1. LiMg2Cu3 (P63/mmc): r2SCAN E_form -0.10 eV atom⁻¹
2. gamma-MoC (P-6m2), (30-31)-oriented surface: r2SCAN specific surface energy 3.48 J m⁻²
3. Mg3Rh3In (R-3m), (11-20) surface: r2SCAN specific surface energy 1.47 J m⁻²
4. In2P12N21 (C2/m), temperature: 300: Boltzmann equation in r2SCAN mean fractional phonon linewidth at T = 300 K from r²SCAN Boltzmann transport calculations 1.04 %, r2SCAN BTE coherent share of κ_lat at 300 K 10.55 %
5. FeN (Fm-3m): r2SCAN compression modulus 223 GPa; vs observed: FeN (P63/mmc): bulk modulus = 185 GPa (single crystal, single-crystal synchrotron XRD in a diamond anvil cell)
6. TaTiO4 (Cmmm): r2SCAN E_form -3.12 eV atom⁻¹
7. GaTlCs2Te4 (C2/c): r2SCAN compression modulus 16 GPa
8. CaPt3O6 (Cmmm), gap: HSE06, wavelength: 203, period: 100, width: 30, height: 150: r2SCAN with the gap of HSE06, with independent particles index of refraction of the film at 203 nm 2.18, imaginary refractive index k of the film at 203 nm 1.29
9. Ti2PoO6 (Pbcn): r2SCANh electronic part of the relative permittivity (εel) 6.56, frequency of the softest optical mode at the Brillouin-zone center 40 cm⁻¹, maximum zone-center phonon frequency with LO-TO splitting 868 cm⁻¹
10. Nb3LiSbBr3Cl4 (P3m1): r2SCAN+rVV10 magnetic moment 0.00 Bohr magnetons per atom
11. In8CuTc2 (P4/mmm), double counting: fixed, kelvin: 600: r2SCAN+DMFT at 600 K with a fixed double counting, paramagnetic paramagnetic DMFT band gap 0.0 eV, m*/m_band (DMFT) 1.17, Sommerfeld coefficient γ per formula unit from DMFT 20.5 mJ/(mol K²), max. long-lived local moment mz (DMFT, PM phase) 0.29 μB, largest equal-time local moment ⟨m_z²⟩^(1/2) from dynamical mean-field theory (DMFT) 1.73 μB
12. Ba8O7 (Fm-3m): LDA crystal density 6.26 g cm⁻³, ΔE vs. competing phases 46 meV per atom, electronic density of states at the Fermi level N(EF) 0.20 per eV per atom